Task: estimate the r2SCAN meta-GGA result for Hf2CuN [P6_3/mmc].
Answer: elastic shear modulus 69 GPa and modulus of elasticity 182 GPa

Task: estimate the r2SCAN meta-GGA result for Hf2Nb2C3 [R-3m].
Answer: elastic shear modulus 152 GPa and modulus of elasticity 376 GPa

Task: estimate the r2SCAN meta-GGA result for Ag2PdF4 [I4/mmm].
Answer: net magnetization 0.00 Bohr magnetons per atom

Task: estimate the r2SCAN meta-GGA result for CeNiGa2 [Cmmm].
Answer: volume per atom 18.9 Å^3/atom

Task: estimate the r2SCAN meta-GGA result for CrP2 (chromium diphosphide) [C2/m].
Answer: formation energy from the elements -0.35 eV atom⁻¹

Task: estimate the r2SCAN+rVV10 result for C6H4O4N2 [P-1].
Answer: self-trapping energy for holes 0.386 eV and hole polaron level above the VBM 0.93 eV

Q: What does r2SCAN meta-GGA give for K3BaNb4O12 [Im-3m]?
A: The density ρ is 5.21 g/cm3, the energy relative to the most stable decomposition products is 0 meV/atom, the atomisation energy per atom is 6.10 eV atom⁻¹ and the Fermi-level density of states is 0.15 per eV per atom.

Task: estimate the r2SCAN meta-GGA result for β-sodium gallate.
Answer: elastic shear modulus 35 GPa and modulus of elasticity 91 GPa

Q: What does r2SCAN+rVV10 give for fcc cobalt?
A: The bulk modulus is 219 GPa.
Experimentally, it has a bulk modulus of 182 GPa (300 K).

Task: estimate the r2SCAN meta-GGA result for TiVO3 [R-3].
Answer: volume per atom 10.3 Å^3/atom

Task: estimate the r2SCAN meta-GGA result for Na2Pd3P3 [Immm].
Answer: elongation of the Wulff polyhedron 1.14, Wulff shape flatness 1.131, weighted surface energy of the Wulff shape 0.67 J/m^2 and energy of formation of a 5 nm nanocrystal -0.454 eV atom⁻¹

Task: estimate the RPBE result for LaZnGa [P6_3/mmc] (compare: structure).
Answer: RPBE equilibrium volume 24.42 Å^3/atom and RPBE formation energy -0.534 eV atom⁻¹

Task: estimate the r2SCAN+rVV10 result for B2 IrAl.
Answer: elastic shear modulus 135 GPa and modulus of elasticity 344 GPa

Task: estimate the HSE06 with spin-orbit coupling where it matters, averaged at 300 K, over all directions result for Cu2Ga2Te3S [C2].
Answer: average effective mass of holes with the HSE06 hybrid functional 0.52 m_e

Q: What does r2SCAN meta-GGA give for LiPd2Ag3 [P4/mmm]?
A: The density ρ is 9.76 g/cm3, the energy relative to the most stable decomposition products is 35 meV/atom, the atomisation energy per atom is 3.22 eV atom⁻¹ and the Fermi-level density of states is 0.29 per eV per atom.

Task: estimate the r2SCAN meta-GGA result for TaNiP [Pnma].
Answer: density ρ 11.77 g/cm3, energy relative to the most stable decomposition products 1 meV/atom, atomisation energy per atom 6.11 eV atom⁻¹ and Fermi-level density of states 0.13 per eV per atom